DFT results

Calculations on Ba2HfTiRh2As4 in C222 with HISS+SOC yield a volume per atom of 22.6 Å^3/atom.

Calculations on Zr4AgAl3 in I4/mmm with r2SCAN+D3(BJ)-ATM yield a formation enthalpy of -0.37 eV atom⁻¹.

Calculations on tantalum diarsenide (TaAs2) in P-1, #2 with r2SCAN meta-GGA yield a bulk modulus of 144 GPa.

With PET-MAD-S 1.6 (machine-learned potential), we obtain for Rb3LuBrCl5 in P1, #1 a formation enthalpy of -2.40 eV atom⁻¹.

With GGA-PBEsol, we obtain for lead metastannate (PbSnO3) in R-3, #148 (at 3 GPa) (remark: without LO-TO splitting) a highest Γ-point phonon frequency of 612 cm-1.

Calculations on Sr4P2BrI in R-3m, #166 with PET-OMat-S (machine-learned potential) yield a volume per atom of 33.8 Å^3/atom.

Calculations on MoRu3Al2 in Cmmm, #65 with PET-OMat-S (machine-learned potential) yield a lowest zone-center optical phonon frequency (negative if imaginary) of 115.6 cm-1.

With r2SCAN meta-GGA, we obtain for Cd6SeS5 in P-62m a CBM effective mass of 0.12 mₑ.

With HSE06 hybrid DFT, we obtain for Ta2VMo2 in R-3m, #166 a stiffness matrix element C33 of 286.9 GPa, a stiffness matrix element C44 of 102.3 GPa, a Hill-averaged Poisson ratio of 0.356, a polycrystalline longitudinal sound velocity of 5.118 km s⁻¹, a transverse wave speed cT in a polycrystalline solid of 2.423 km s⁻¹ and an elastic Debye temperature θD of 322.8 K.

Calculations on IrGeSe4 in P-1, #2 with HSE06+D3(BJ) yield a density of states N(E) averaged over approximately EF ± 0.4 eV of 0.449 states/eV per atom.

Calculations on Ir3NiSi2 in P-4m2, #115 with SCAN+rVV10 yield a formation enthalpy of -0.54 eV atom⁻¹.

Calculations on Sn4GeSi3 in R3m, #160 with PET-OMat-S (machine-learned potential) yield a volume per atom of 28.3 Å^3/atom.

Calculations on Sr2AuP in Fm-3m with GGA-PBEsol yield a CBM effective mass of 0.13 mₑ.

Calculations on SrPtP2 in P2/m, #10 (on the lattice of SrPtAs2) with OFR2 yield a density of states N(E) averaged over approximately EF ± 0.2 eV of 0.119 states/eV per atom.

Calculations on Mg8SeSTe6 in Pm, #6 (+2% uniaxial strain along [010]) with PET-MAD-S 1.6+D3(BJ) (machine-learned potential) (remark: without LO-TO splitting) yield a highest Γ-point phonon frequency of 325 cm-1.

Calculations on digallium pentatelluride (Ga2Te5) in I4/m, #87 (+2.4% uniaxial strain along [001], other dimensions held) with DD-r2SCANH+SOC yield a calculated direct gap Eg,dir of 1.645 eV. Experimentally, Ga2Te5 (I4/m) has a smallest direct gap of 1.36 eV (film, optical absorption corrected for scattering).

Calculations on BaCu2S2 in I41/amd, #141 with GGA-PBEsol yield an ε∞ (isotropic average) of 6.227 and a mean long-wavelength refractive index of 2.495.

With DFT-LDA, we obtain for FeNi2Ge in Fm-3m, #225 a formation enthalpy of -0.15 eV atom⁻¹. In experiments on FeNi2Ge (alloy, Pm-3m), the formation enthalpy is -103.2 kJ/mol (high-temperature direct reaction calorimetry).

With PET-MAD-S 1.6 (machine-learned potential), we obtain for alpha-Sn in Fd-3m (+1% biaxial strain in the (111) plane) an E_strain of 1.848 meV atom⁻¹ and an avg. in-plane stress (+ = tension) of 0.814 GPa.

With DFT-LDA, we obtain for HfPb in Cmcm, #63 a density of states N(E) averaged over approximately EF ± 0.2 eV of 0.596 states/eV per atom and a mean magnitude of the group velocity on the Fermi surface of 3.310 10⁵ m/s.

Calculations on HfRuSn in F-43m, #216 with PET-OMat-S (machine-learned potential) yield a shear modulus (VRH average) of 12.81 GPa, a polycrystalline Young's modulus (Hill) of 37.17 GPa, a stiffness matrix element C11 of 167.1 GPa, a stiffness matrix element C12 of 105.3 GPa, a stiffness matrix element C44 of 6.43 GPa and a Hill-averaged Poisson ratio of 0.451.

With evGW0@r2SCAN, we obtain for 4H-tin(IV) sulfide a calculated electronic band gap of 2.63 eV. In the lab, SnS2 (P63mc) shows a band gap of 2.22 eV (4-layer polytype, optical absorption).

Calculations on SrCu2O2 in I41/amd, #141 (+1.6% uniaxial strain along [110]) with optB86b-vdW yield a calculated electronic band gap of 1.83 eV. In the lab, SrCu2O2 (I41/amd) shows a band gap of 3.2 eV (p-type).

Calculations on ScS2 in C2/m, #12 with BEEF-vdW yield a volume per atom of 20.0 Å^3/atom.